compound, symmetry, system, theory, remark, result, observed
As2CrCs2, "Ibam, orthorhombic", -, r2SCAN+rVV10, -, mean atomic volume 35.3 Å³/atom, -
MgNi3O4, "Pm-3m, cubic", -, r2SCAN meta-GGA, -, maximum local moment m_max 1.57 μB; saturation magnetisation μ_0M_s 0.00 T; FM stabilisation energy against the most favourable competing order -183 meV per magnetic atom, -
CoGaMgNi, "F-43m, cubic", spin polarization neglected, r2SCAN meta-GGA, -, E_form -0.14 eV atom⁻¹, -
BBeLiO3, "P-1, triclinic", -, AFQMC on cohesion (against r2SCAN), -, auxiliary-field quantum Monte Carlo correction to the cohesive energy -0.05 eV atom⁻¹, -
Cu2GeK2S4, "P1, triclinic", -, HSE06 hybrid DFT, -, total magnetic moment per atom 0.00 Bohr magnetons per atom, -
Ca2O12Zr5, "P1, triclinic", -, r2SCAN meta-GGA, -, E_form -3.63 eV atom⁻¹, -
Au5Pt17Sr3, "C2/m, monoclinic", -, r2SCAN meta-GGA, -, total magnetic moment per atom 0.00 Bohr magnetons per atom, -
CsPtTl, "P6_3/mmc, hexagonal", -, DFT (PBE), -, total magnetic moment per atom 0.00 Bohr magnetons per atom, -
Co5Li3O8, "R-3m, rhombohedral", -, r2SCAN meta-GGA, -, mean atomic volume 8.5 Å³/atom, -
EuIrSi, "I4_1md, tetragonal", -, r2SCAN meta-GGA, -, B_0 110 GPa, -
La2InGe2, P4/mbm, -, DFT (PBEsol), -, E_form -0.80 eV atom⁻¹, -
GeMgSc, "P4/nmm, tetragonal", -, r2SCAN meta-GGA, -, E_form -0.56 eV atom⁻¹, -
F5GaMn, "C2/c, monoclinic", -, r2SCAN+U, -, E_form -2.92 eV atom⁻¹, -
Br2I4PdTl2, "Pc, monoclinic", -, r2SCAN+rVV10, -, ρ_calc 6.50 g/cm³; energy above the convex hull of competing phases 16 meV/atom; cohesion energy 2.49 eV atom⁻¹, -
Ge2RhU, "Immm, orthorhombic", -, r2SCAN meta-GGA, -, total magnetic moment per atom 0.00 Bohr magnetons per atom, "saturation moment per atom 0.192 μB (single crystal, 2 K, SQUID magnetometry)"
Ag2As2Ba9S7, "R3m, rhombohedral", -, DFT (PBE), -, mean atomic volume 31.8 Å³/atom, -
Ge3NaP3, "Pmc2_1, orthorhombic", -, DD-RSH-CAM with spin-orbit coupling, -, calculated band gap 1.95 eV, "band gap 2.06 eV (powder, diffuse reflectance)"
Ba3MnNbO7, "I4mm, tetragonal", -, r2SCAN+U, -, ρ_calc 6.22 g/cm³; energy above the convex hull of competing phases 35 meV/atom; D(E_F) 0.17 per eV per atom, -
FeNiU, "Imma, orthorhombic", -, r2SCAN meta-GGA, the crystal is unstable, energy liberated by reaction with solid H2O 5.86 eV per molecule, -
Mn2O6Te, "P312, trigonal", -, r2SCAN meta-GGA, -, ρ_calc 5.55 g/cm³; energy above the convex hull of competing phases 57 meV/atom; cohesion energy 4.51 eV atom⁻¹, "Mn2O6Te (trirutile, P42/mnm): density 5.69 g/cm³ (powder, 293 K, pycnometry)"
InTe4Tl5, "P-1, triclinic", -, r2SCAN+rVV10, -, calculated direct band gap 0.76 eV, -
LaYO2I2, Pmma, -, HSE06+D3, -, calculated direct band gap 4.53 eV; ρ_calc 6.00 g/cm³; energy above the convex hull of competing phases 12 meV/atom, -
Cu6NaRbS4, "Cmcm, orthorhombic", -, r2SCAN meta-GGA, -, high-frequency dielectric constant ε_∞ (r2SCAN) 7.60, -
IrNi2Si, "Imma, orthorhombic", -, r2SCAN meta-GGA, -, E_form -0.41 eV atom⁻¹, -